Simulation summary

1. tetragonal Ir6FeMg (No. 123): DFT (r2SCAN) (remark: metallic, and in good metals electrons carry most of the heat) Pugh ratio (K/G) 2.14, P-wave velocity VP 5.00 km/s, vt 2.69 km/s, average sound velocity 3.00 km/s, Debye temperature 369 K, κ_min 0.99 W/(m·K)
2. tetragonal UB4 (No. 127): DFT (r2SCAN) (remark: metallic, and in good metals electrons carry most of the heat) Pugh ratio (K/G) 0.97, P-wave velocity VP 6.87 km/s, vt 4.52 km/s, average sound velocity 4.95 km/s, Debye temperature 682 K, κ_min 1.9 W/(m·K); vs observed: Debye temperature 686.4 K (polycrystal, from elastic constants, resonant ultrasound)
3. Mg7NiSi4O16 (P-1): r2SCAN+U Pugh ratio (K/G) 1.63, P-wave velocity VP 8.44 km/s, vt 4.91 km/s, average sound velocity 5.45 km/s, Debye temperature 745 K, κ_min 2.1 W/(m·K)
4. tetragonal Pd9ScLa2 (No. 123): DFT (r2SCAN) (remark: metallic, and in good metals electrons carry most of the heat) Pugh ratio (K/G) 2.62, P-wave velocity VP 4.40 km/s, vt 2.21 km/s, average sound velocity 2.48 km/s, Debye temperature 284 K, κ_min 0.73 W/(m·K)